Computed values

With r²SCAN+U, we obtain for Na₂BaFeO₅ (P4/nmm, tetragonal) a net magnetization of 0.00 μB/atom.

Calculations on LiNbN₂ (C2/c, monoclinic) with hybrid DFT (HSE06) yield a calculated minimum vertical gap between the valence and conduction bands of 1.56 eV.

Calculations on FeNi₃Al₂ (P3̄m1, trigonal) with DFT (r2SCAN) yield a bulk elastic modulus of 180 GPa.

Calculations on vacancy-ordered double perovskite Cs₂TeBr₆ with HSEsol yield an E_f of -1.18 eV atom⁻¹.

With DFT (r2SCAN), we obtain for CoSi₂ (Pnma, orthorhombic) a V/N of 11.9 Å³/atom. Experimentally, CoSi2 (Fm-3m) has a volume of 12.87 Å³/atom (diffraction).

Calculations on LuSBr (Pmmn, orthorhombic) with rev-vdW-DF2 yield an E_f of -2.01 eV atom⁻¹.

Calculations on chalcopyrite CuAlS₂ (I4̄2d, tetragonal) with hybrid DFT (HSE06) yield a calculated band gap of 3.14 eV. Experiment gives it a band gap of 3.35 eV (chalcopyrite).

With PBE+U, we obtain for Cr₂TiNbO₈ (Imm2, orthorhombic) a net magnetization of 0.42 μB/atom.